Calculated properties

We ran PET-OMat-S (machine-learned potential) on AlCrTaC (space group No. 186) and found that its elastic constant C44 is 124.9 GPa, its Poisson's ratio (Hill average) is 0.226, its longitudinal speed of sound in a polycrystal is 5.905 km/s, its transverse speed of sound in a polycrystal is 3.514 km/s and its elastic Debye temperature is 492.2 K. When ScKS2 (R-3m) is measured, the volume is 22.76 Å³/atom (292 K, diffraction). When ScKS2 (space group No. 166) is calculated with DFT-HSE06, the volume is 23 Å³/atom.